Calculated properties

| compound | space group | case | experiment | theory | remark | result |
|---|---|---|---|---|---|---|
| CaRuO4 | No. 2 | - | - | r²SCAN | - | crystal density 4.09 g cm⁻³; formation energy ΔEcp relative to the most competing phases 21 meV atom⁻¹; cohesive energy 5.09 eV per atom |
| MgTiIn2 | P4/mmm | - | - | r2SCAN+rVV10, for the best-conducting or the mean polarisation | above a zero of ε1 at 0.77 eV that is too damped to count | energy of the first plasmon for the polarisation of highest conductivity or averaged over polarisations 12.90 eV |
| Sc6As3Se2 | C2/m | - | - | r²SCAN | - | average volume per atom 22 Å³/atom |
| CaAl2Ge2O8 | No. 147 | - | - | r²SCAN | - | net spin moment 0.0 Bohr magnetons per atom |
| Mg2Zn3SeS4 | I-4m2 | - | - | r2SCAN+rVV10 | - | crystal density 3.55 g cm⁻³; formation energy ΔEcp relative to the most competing phases 53 meV atom⁻¹; cohesive energy 3.55 eV per atom |
| KMgP | No. 129 | - | - | PBEsol, with the gap widened to HSE06's | - | ion-clamped dielectric constant (Eg increased to the HSE06 value) 5.4; static permittivity εs (HSE06-corrected band gap) 10.9 |
| W5Ge3 | No. 140 | - | - | r²SCAN | - | bulk modulus K 256 GPa |
| Ca2Sc2Sn2O | No. 139 | - | - | r²SCAN | - | average volume per atom 23 Å³/atom |
| Na2BaGeO4 | No. 121 | - | - | HSE06 | - | lattice thermal conductivity along the a axis at 300 K from the Boltzmann transport equation with HSE06 2.27 W/(m K); κ_lat along the b axis at 300 K from the phonon Boltzmann equation in HSE06 2.27 W/(m K); HSE06 κph(300 K) along the crystallographic c axis from the Peierls–Boltzmann equation 1.58 W/(m K); κ-weighted median phonon MFP (HSE06, BTE, 300 K) 5.3 nm; average isotopically pure lattice thermal conductivity at 300 K (BTE, HSE06) 2.04 W/(m K); Γ_4ph/Γ_total of heat-carrying modes (300 K, BTE, HSE06) 15.9 % |
| BiScO4 | No. 65 | - | - | an independent-particle absorption spectrum (r2SCAN, shifted to HSE06's gap) | - | calculated blueshift of the optical absorption onset from the electronic band gap 0.65 eV |
| Sr2Rh7P6 | No. 113 | - | - | r2SCAN+rVV10 | - | shear modulus 63 GPa; E-modulus 167 GPa |
| BaPd5Ge3 | No. 63 | - | - | isotropic Eliashberg theory in r2SCAN | - | r2SCAN superconducting transition temperature from isotropic Eliashberg theory 0.2 K |
| Ti3CN2 | Immm | (103) surface | - | r²SCAN | - | surface energy γ 1.6 J m⁻² |
| Hf2Se | No. 58 | - | - | r²SCAN | - | CIELAB a* − b* -2.0 |
| Y3RuO6 | No. 148 | - | - | HSE06 | - | calculated lowest direct bandgap 2.21 eV |
| SrCaSi | No. 189 | - | - | r²SCAN | - | crystal density 2.84 g cm⁻³; formation energy ΔEcp relative to the most competing phases 41 meV atom⁻¹; cohesive energy 3.35 eV per atom |
| In2IrO6 | No. 136 | - | - | HSE06 | - | calculated electronic band gap 1.2 eV |
| BaSrMn2O6 | P63/mmc | (10-11) surface | - | r2SCAN+U | - | surface energy γ 1.1 J m⁻² |
| GdRhTe | No. 62 | - | - | r²SCAN | - | ΔHf -1.1 eV per atom |
| CeTi2O6 | No. 15 | - | CeTi2O6 (C2/m): formation enthalpy = -2949 kJ/mol (298 K, oxide melt drop solution calorimetry) | r2SCAN+rVV10 | - | ΔHf -3.5 eV per atom |
| Ti3Mn(013) surface | No. 71 | no spin | - | r²SCAN | - | electron work function 3.8 eV |
| ZnSn3Nb2O9 | No. 8 | - | - | G0W0 with spin-orbit coupling | - | calculated electronic band gap 3.0 eV |
| Pd4Te(331) surface | No. 43 | - | - | r²SCAN | - | surface energy γ 1.0 J m⁻² |
| Nb5W4 | I4/mmm | - | - | r²SCAN | - | crystal density 13.06 g cm⁻³; formation energy ΔEcp relative to the most competing phases 14 meV atom⁻¹; cohesive energy 7.15 eV per atom; DOS(EF) 0.70 per eV per atom |